Computed values

InGa₄N₂As₃ [R3m] by HSE06 (remark: doubtful: it includes the strain energy of another functional's geometry) -> formation energy per atom -0.05 eV atom⁻¹
Bi₂S₂ICl [P3m1] by PBEsol+D3 (remark: doubtful: it includes the strain energy of another functional's geometry) -> formation energy per atom -0.66 eV atom⁻¹
HfSiO4 [Cmmm], on the lattice of TiSiO4 by PBEsol -> static k value 16.6; vs experiment: unstrained HfSiO4 (I41/amd): static permittivity 9.71 (powder, LCR meter at 1 MHz)
PbCoF₄ [C2/m] by LAK -> net magnetization 0.50 μB per atom